{"compound": "GeTe2", "space_group": "P21/c, #14", "system": "6 GPa", "method": "rVV10", "density of states within about 0.4 eV of the Fermi energy [states/eV per atom]": 0.364}
{"compound": "Zn6Pt4ScY", "space_group": "Immm, #71", "method": "DFT-r2SCAN", "density of states within about 0.4 eV of the Fermi energy [states/eV per atom]": 0.461, "highest Gamma-point phonon wavenumber of the calculated cell [cm⁻¹]": 272.3, "alloy formation enthalpy from the P6/mmm parent compounds ScPt2Zn3 and YPt2Zn3 [meV atom⁻¹]": 2.933}
{"compound": "In2AlMgSr2", "space_group": "P1, #1", "method": "DFT-PBEsol", "density of states within about 0.4 eV of the Fermi energy [states/eV per atom]": 0.456}
{"compound": "Ni3CoTe8", "space_group": "R-3, #148", "method": "DFT-PBEsol", "density of states within about 0.4 eV of the Fermi energy [states/eV per atom]": 0.576, "Hill shear modulus [GPa]": 49.88, "E_VRH [GPa]": 127.7, "highest Gamma-point phonon wavenumber of the calculated cell [cm⁻¹]": 216.2, "alloy formation enthalpy from the Pa-3 parent compounds NiTe2 and CoTe2 [meV atom⁻¹]": -0.880, "ν_VRH": 0.281}
{"compound": "ScV3B8", "space_group": "P6/mmm", "method": "DFT-r2SCAN", "density of states within about 0.4 eV of the Fermi energy [states/eV per atom]": 0.293}
{"compound": "ordered Ba0.5Ca0.5ZnGe", "space_group": "Imm2, #44", "method": "r2SCAN+rVV10", "density of states within about 0.4 eV of the Fermi energy [states/eV per atom]": 0.216, "alloy formation enthalpy from the P63/mmc parent compounds BaZnGe and CaZnGe [meV atom⁻¹]": 37.79}
{"compound": "Al2Zn2Ca", "space_group": "Fmmm, #69", "method": "DFT-r2SCAN", "density of states within about 0.4 eV of the Fermi energy [states/eV per atom]": 0.333}
{"compound": "ordered LaSn0.75Ge0.25", "space_group": "Cm, #8", "method": "DFT-PBEsol", "density of states within about 0.4 eV of the Fermi energy [states/eV per atom]": 0.789, "Hill shear modulus [GPa]": 34.61, "E_VRH [GPa]": 88.00, "highest Gamma-point phonon wavenumber of the calculated cell [cm⁻¹]": 157.5, "alloy formation enthalpy from the Cmcm parent compounds LaSn and LaGe [meV atom⁻¹]": 19.18, "ν_VRH": 0.271}
{"compound": "Y3AlHf2N4", "space_group": "Cm", "method": "HSEsol", "density of states within about 0.4 eV of the Fermi energy [states/eV per atom]": 0.324}
{"compound": "eta-Mn3N2", "system": "-2.4% [001] uniaxial strain, lateral dimensions fixed", "measured": "unstrained Mn3N2 (I4/mmm): ordered moment 3.4 μB (for Mn, 11 K, neutron powder diffraction)", "method": "DFT-HSE06", "density of states within about 0.4 eV of the Fermi energy [states/eV per atom]": 0.152, "largest local magnetic moment (spin contribution) [μB]": 3.873, "strain energy per atom [meV atom⁻¹]": 7.567, "uniaxial stress (+ tensile, − compressive) [GPa]": -9.121}
{"compound": "SrNi2Zn2", "space_group": "Fmmm", "method": "DFT-HSE06", "density of states within about 0.4 eV of the Fermi energy [states/eV per atom]": 0.327, "highest Gamma-point phonon wavenumber of the calculated cell [cm⁻¹]": 201.9}
{"compound": "InAgCu3", "space_group": "Cm, #8", "method": "DFT-PBEsol", "density of states within about 0.4 eV of the Fermi energy [states/eV per atom]": 0.288, "Hill shear modulus [GPa]": 27.49, "E_VRH [GPa]": 76.98, "highest Gamma-point phonon wavenumber of the calculated cell [cm⁻¹]": 197.9, "alloy formation enthalpy from the I4/m parent compounds Ag4In and Cu4In [meV atom⁻¹]": 44.97, "ν_VRH": 0.400}